Simulation summary

Task: estimate the r2SCAN+D3(BJ) result for ordered SnS₀.₅Se₁.₅ (space group P3̄m1) (ε_[11̄00] = +2%, uniaxial).
Answer: reciprocal of the direction-averaged inverse hole effective mass 0.530 m_e

Task: estimate the GGA-PBE result for Al₉Cr₈Ti₁₃ (space group R3m).
Answer: cell volume per atom 15.6 Å^3/atom

Task: estimate the PW91 result for Mg3S2Se (space group P-3m1).
Answer: calculated energy band gap 2.09 eV

Q: What does GGA-PBE give for HfSc₆MgO₁₂ (space group C2) (remark: doubtful)?
A: The reciprocal of the direction-averaged inverse hole effective mass is 3.008 m_e.

Task: estimate the PET-OMAD-S (machine-learned potential) result for In2AsP (space group P-4m2).
Answer: cell volume per atom 26.8 Å^3/atom

Q: What does GGA-PBEsol give for Ag?
A: The elastic Debye temperature θD is 237.5 K.
Experiment gives it a Debye temperature of 225 K (compiled low-temperature limit).

Task: estimate the GGA-PBEsol result for BiIn₃Au₂ (space group R3m).
Answer: cell volume per atom 24.7 Å^3/atom

Q: What does EAM (force field) give for Al₃CuAg (space group Cm) (ε_[100] = +2.4%, uniaxial) (remark: doubtful: it relaxed to a cell whose proportions differ from the given one's by over 8%)?
A: The cell volume per atom is 16.0 Å^3/atom.

Task: estimate the revTPSS result for Hf2ZrNbO8 (space group Pmm2) (remark: doubtful: it includes the strain energy of another functional's geometry).
Answer: formation energy per atom -3.16 eV atom⁻¹

Task: estimate the GFN1-xTB (tight binding) result for B6N5P (space group P-6m2).
Answer: cell volume per atom 10.1 Å^3/atom

Task: estimate the rev-vdW-DF2 result for Bi₂SbGaTe₆ (space group Cm) (+0.75% equibiaxial strain in (100)).
Answer: largest Sb–ligand distance in the first coordination shell 3.276 Å and lattice strain perpendicular to the (100) planes -0.933 %

Q: What does rev-vdW-DF2 give for Ge₂Si (space group I4̄m2) (+2% (110) biaxial strain, out-of-plane dimension fixed) (remark: without LO-TO splitting)?
A: The ω_max(Γ) is 374 cm^-1.

Task: estimate the Tersoff (force field) result for SiGe11 (space group P3m1) (+0.75% uniaxial strain along [11-20]).
Answer: strain energy 0.566 meV atom⁻¹ and axial stress under uniaxial loading (tensile positive) 1.078 GPa

Q: What does vdW-DF-cx give for VCrTe₄ (space group P2/m)?
A: The total magnetic moment per atom is 0.61 μB per atom.

Q: What does PBE+D3 give for cubic PbCsCl₃?
A: The calculated energy band gap is 1.91 eV.

Task: estimate the r2SCAN meta-GGA result for RuZrSr₂O₆ (space group I4/m) (under 4.5 GPa).
Answer: DOS within ~0.2 eV of EF 0.258 states/eV per atom, spin polarisation near the Fermi level -100 % and maximum atom-resolved spin moment 1.486 Bohr magnetons

Task: estimate the GGA-PBEsol result for zincblende Si₀.₅Ge₀.₅.
Answer: cell volume per atom 21.2 Å^3/atom

Q: What does GGA-PBEsol give for NiZrSi₂ (space group Pmn2₁) (-1.5% equibiaxial strain in (010))?
A: The calculated energy band gap is 0.00 eV.

Q: What does GGA-PBE give for L12 Pd₃Lu (remark: doubtful)?
A: The DOS within ~0.2 eV of EF is 0.569 states/eV per atom.

Task: estimate the RPBE result for ordered Hf₀.₅Zr₀.₅O₂ (space group P2₁/c).
Answer: formation energy per atom -3.45 eV atom⁻¹

Task: estimate the SevenNet-0 (machine-learned potential) result for ThCr2Si2-type Pd₂BaAs₂.
Answer: cell volume per atom 21.8 Å^3/atom

Q: What does DFT-LDA give for In5GaN6 (space group P3m1) (+0.5% uniaxial strain along [0001])?
A: The cell volume per atom is 14.6 Å^3/atom.

Task: estimate the LDA (VWN)+U result for NiCoF₄ (space group Cmmm) (+3.6% equibiaxial strain in (001)).
Answer: total magnetic moment per atom 0.17 μB per atom

Task: estimate the HSE06 hybrid DFT result for Sr2ZrTiO6 (space group P4/mmm).
Answer: calculated minimum vertical band gap 4.043 eV

Task: estimate the r2SCAN meta-GGA result for Pb2CdSeTe2 (space group I4mm) (+1% biaxial strain in the (001) plane).
Answer: lattice strain perpendicular to the (001) planes -0.360 %

Task: estimate the DFT-LDA result for TiZrHf₂O₈ (space group Pmm2).
Answer: calculated minimum vertical band gap 2.291 eV

Task: estimate the EAM (force field) result for Ni₂PtFe (space group C2/m).
Answer: lowest optical phonon frequency at Γ (imaginary shown as negative) 104.6 cm^-1

Task: estimate the GGA-PBEsol result for YMg₂PO₂ (space group I4/mmm).
Answer: calculated energy band gap 0.00 eV

Q: What does PET-MAD-S 1.6 (machine-learned potential) give for Ga₃AsSb₂ (space group Imm2)?
A: The incompressibility is 53 GPa.

Task: estimate the GLLB-SC result for Al3B5N8 (space group Cm) (-2% uniaxial strain along [100]).
Answer: electron band mass 0.43 m_e

Task: estimate the HSE06@PBE result for ordered Mg₀.₅Zn₀.₅Se (space group P3m1) (ε_[112̄0] = +0.75%, uniaxial).
Answer: calculated minimum vertical band gap 2.457 eV

Q: What does GGA-PBEsol give for GeSi₂O₆ (space group C222) (remark: doubtful)?
A: The reciprocal of the direction-averaged inverse hole effective mass is 3.106 m_e.